Simulation summary

Ca2Ir4ZnSi3 [P-4m2], Al substituting for Si (4-fold site), 1 in 9; r2SCAN; lattice constant a: 4.121 Å; lattice constant c: 10.03 Å; mean distance from the doped site to its 4 nearest neighbours: 2.574 Å; change in volume per atom: 0.518 %
ordered GaP0.6As0.4 [Imm2, No. 44], neutral vacant P site (site 2 of 2), 50-atom cell; DD-r2SCANH (remark: doubtful); calculated widest gap near the Fermi level: 0.626 eV [measured: undoped GaP0.6As0.4 (alloy, F-43m): band gap = 2.1 eV (300 K)]